DFT results

According to HSE06, the (311) surface of Gd2ZnO4 in C2/m (ending in Gd2ZnO over 3 O, from the bulk band edges) has an ionization energy of 5.78 eV.

At the HSE06 level, the (112) face of SrGa2(P2O7)2 in P-1, #2 (terminated by O over half a layer of O and O, from the bulk band edges) shows an ionization energy of 10.00 eV.

According to HSE06, the (100) face of barium yttrium cobalt oxide (BaY2CoO5) in Pnma, #62 (terminated by 2 O over Y, from the bulk band edges) has an ionization energy of 4.69 eV.

At the HSE06 level, the (102) surface of SmCuS2 in P21/c (ending in Cu over Sm, from the bulk band edges) (remark: 4f levels left out) shows an ionization energy of 5.22 eV.

At the r²SCAN level, the (311) face of yttrium zinc oxide (Y2ZnO4) in C2/m, #12 (terminated by 2 Y over ZnO4, from the bulk band edges) shows an ionization energy of 5.17 eV.

According to r²SCAN, the (010) face of disodium cyanamide (Na2CN2) in C2/m, #12 (terminated by Na2CN2 over Na2CN2, from the bulk band edges) has an ionization energy of 4.55 eV.

At the r²SCAN level, the (110) face of yttrium carbide (Y4C3) in I-43d, #220 (terminated by half a layer of C over C and Y, from the bulk band edges) shows an ionization energy of 3.44 eV.

According to HSE06, the (100) face of alpha-niobium dioxide in I41/a, #88 (terminated by O over O and Nb, from the bulk band edges) has an ionization energy of 5.08 eV.

According to r2SCAN+rVV10, the (10-2) face of Bi3SbS6 in P21/m, #11 (terminated by S over SbS, from the bulk band edges) has an ionization energy of 5.82 eV.

According to HSE06, the (10-3) surface of K2NdP2S7 in P21/c (ending in KS (out of K4S8) over half a plane of S, PS, Nd, P, half a plane of S, K3S7 (out of K4S8) and 2 S, from the bulk band edges) (remark: 4f levels left out) has an ionization energy of 5.92 eV.

At the HSE06 level, the (10-1) face of AuAsO4 in C2/c, #15 (terminated by O over O and AuAs, from the bulk band edges) shows an ionization energy of 9.45 eV.

At the HSE06 level, the (11-1) face of silver nickel chromium sulfide (Ag2NiCr2S6) in C2/m, #12 (terminated by S over AgCr, from the bulk band edges) shows an ionization energy of 6.54 eV.

At the HSE06 level, the (100) surface of WO3 in Pm-3m (ending in half a plane of O over WO2, from the bulk band edges) shows an ionization energy of 8.04 eV.

Experimentally, ZrS2 (P-3m1) has an ionisation energy of 6.9 eV (single crystal, (001) face, photoemission threshold). At the r2SCAN+rVV10 level, the (0001) face of zirconium disulfide (ZrS2) in R-3m, #166 (terminated by S over Zr, S and S, from the bulk band edges) shows an ionization energy of 6.59 eV.

According to HSE06, the (110) face of Th3P4-type hafnium(IV) nitride (terminated by half a layer of Hf over HfN, from the bulk band edges) has an ionization energy of 3.57 eV.

At the HSE06 level, the (0001) face of palmierite-type Ba3Nb2O8 in R-3m, #166 (terminated by Ba over 3 O, from the bulk band edges) shows an ionization energy of 5.45 eV.

According to HSE06, the (110) surface of AgInO(SO4) in C2/c (ending in O over AgOS, from the bulk band edges) has an ionization energy of 8.11 eV.

According to r²SCAN, the (10-11) surface of C40 CrSi2 in P6222 (ending in half a plane of Si over Si, from the bulk band edges) has an ionization energy of 4.78 eV.

According to HSE06, the (110) face of Ag2GeS3 in Cmc21, #36 (terminated by GeS2 over Ag, from the bulk band edges) has an ionization energy of 6.34 eV.

At the HSE06 level, the (001) face of Ni2Te3O8 in C2/c, #15 (terminated by O over Te, from the bulk band edges) shows an ionization energy of 6.38 eV.

According to r²SCAN, the (10-1) face of iron ruthenium oxide (FeRuO4) in P21/c, #14 (terminated by 2 O over FeRu, from the bulk band edges) has an ionization energy of 6.91 eV.

At the HSE06 level, the (110) face of magnesium nitrate (Mg(NO3)2) in Pa-3, #205 (terminated by half a layer of O over half a layer of O and NO, from the bulk band edges) shows an ionization energy of 9.51 eV.

At the HSE06 level, the (101) surface of La3Gd5O12 in I212121 (ending in O over GdO, La2O2, GdO, O and GdO, from the bulk band edges) shows an ionization energy of 5.22 eV.

At the r2SCAN+rVV10 level, the (10-11) face of potassium hexachlorocadmate (K4CdCl6) in R-3c, #167 (terminated by Cl over 2 K, from the bulk band edges) shows an ionization energy of 6.27 eV.

According to r2SCAN+rVV10, the (100) face of magnesium mercury sulfide (MgHg2S3) in Cmc21, #36 (terminated by HgS over MgS, from the bulk band edges) has an ionization energy of 6.10 eV.

According to r²SCAN, the (101) face of K2H7P3O9 in P-1, #2 (terminated by HO (out of HO3) over half a layer of H, PO, H, 2 O, half a layer of H, 2 O (out of HO3) and K, from the bulk band edges) has an ionization energy of 7.67 eV.

Experimentally, CsI (Pm-3m) has an ionisation energy of 6.45 eV (photoelectric threshold). At the r2SCAN+rVV10 level, the (110) surface of CsCl-type CsI in Pm-3m (ending in CsI over CsI, from the bulk band edges) shows an ionization energy of 5.45 eV.

At the HSE06 level, the (001) surface of Mg(OH)F in Pnma (ending in H over half a plane of F, O and 2 Mg, from the bulk band edges) shows an ionization energy of 7.73 eV.

According to r2SCAN+rVV10, the (0001) face of ilmenite TiSnO3 (terminated by Sn over 3 O, from the bulk band edges) has an ionization energy of 4.64 eV.

At the HSE06 level, the (101) face of thallium tetrafluoroborate (TlBF4) in Pnma, #62 (terminated by Tl over 2 F, from the bulk band edges) shows an ionization energy of 7.95 eV.

At the HSE06 level, the (10-14) face of mercury cadmium sulfide (HgCdS2) in R3m, #160 (terminated by half a layer of HgCd over 2 S, from the bulk band edges) shows an ionization energy of 5.99 eV.

At the HSE06 level, the (001) face of low-temperature 4H-strontium manganite (terminated by O over Mn, from the bulk band edges) shows an ionization energy of 8.87 eV.